Simulation summary

Q: What does r²SCAN, Reuss's bound at 300 K give for α-titanium silicon carbide?
A: The bulk modulus is 186 GPa.
As measured, it has a bulk modulus of 206 GPa (MAX phase).

Task: estimate the revPBE+D3 result for Cr3Si-type trimolybdenum silicide.
Answer: bulk modulus 277 GPa

Task: estimate the B3LYP result for GdCOB (Ca$_{4}$GdO(BO$_{3}$)$_{3}$) (No. 8).
Answer: bulk modulus 101 GPa

Q: What does optB88-vdW give for scheelite-type lead molybdate?
A: The bulk modulus is 73 GPa.
In experiments on PbMoO4 (I41/a), the bulk modulus is 67 GPa (scheelite, high-pressure powder x-ray diffraction).

Q: What does r²SCAN0 give for B1 lithium chloride?
A: The bulk modulus is 36 GPa.
When it is measured, the bulk modulus is 31.8 GPa (adiabatic).

Q: What does SCAN give for Cs2AgBiCl6 double perovskite (Fm-3m)?
A: The bulk modulus is 30 GPa.

Q: What does PBE0 give for bismuthinite (Bi2S3) (Pnma)?
A: The bulk modulus is 24 GPa.
Experiment gives Bi2S3 (Pnma) a bulk modulus of 36.6 GPa (pressure-volume equation of state).

Q: What does PBEsol give for lanthanum calcium oxyborate (Ca$_{4}$LaO(BO$_{3}$)$_{3}$) (No. 8)?
A: The bulk modulus is 100 GPa.

Q: What does r²SCANh give for chalcopyrite copper gallium telluride?
A: The bulk modulus is 55 GPa.
Experiment gives CuGaTe2 (I-42d) a bulk modulus of 44 GPa (chalcopyrite).

Q: What does BLYP, under hydrostatic pressure give for scheelite-type barium molybdate (No. 88)?
A: The bulk modulus is 51 GPa.
Experimentally, it has a bulk modulus of 56 GPa (scheelite, high-pressure synchrotron powder X-ray diffraction).

Q: What does LDA give for zircon-type dysprosium vanadate?
A: The bulk modulus is 157 GPa.
When DyVO4 (I41/amd) is measured, the bulk modulus is 140 GPa (from the elastic constants).

Q: What does vdW-DF-cx give for α-ferric oxide?
A: The bulk modulus is 178 GPa.
When it is measured, the bulk modulus is 225 GPa (corundum type, Birch-Murnaghan fit, K' fixed at 4).